First-principles data

PBE gives tetragonal HgMn4Dy7Ge12 in P4/m a V/N of 20 Å³/atom.
PBE gives tetragonal Ti2CuScO6 in I-42m a V/N of 11 Å³/atom.
PBE gives MgSc2Si2O8 in P-3c1 a V/N of 13 Å³/atom.
r2SCAN+D3(BJ) gives monoclinic Mo2SSe2Te in Cm (uniaxial strain ∥ [001]: +1.2%) a V/N of 21 Å³/atom.
LDA+SOC gives cubic TiSi2 (titanium disilicide) in Fm-3m a V/N of 16 Å³/atom. Experimentally, TiSi2 (Fddd) has a volume of 14.14 Å³/atom (diffraction).
PBE gives orthorhombic Nb2TaZrHfN5 in Imm2 a V/N of 11 Å³/atom.
PBE predicts that trigonal Nb2C (niobium hemicarbide) in P-3m1 (+0.8% (0001) biaxial strain) has a V/N of 14 Å³/atom.
PBEsol+SOC predicts that rhombohedral BaSrTi2O6 (BST 50/50) in R3m has a V/N of 12 Å³/atom.
WC predicts that rhombohedral Au2O3Br in R-3m has a V/N of 16 Å³/atom.
EAM (force field) predicts that NiAl9 in P-6m2 has a V/N of 16 Å³/atom.
Tersoff (force field) gives trigonal ordered Si0.5Ge0.5 in P3m1 (+1% (0001) biaxial strain) a V/N of 22 Å³/atom.
GFN1-xTB (tight binding) gives rhombohedral CSi7 in R3m a V/N of 19 Å³/atom.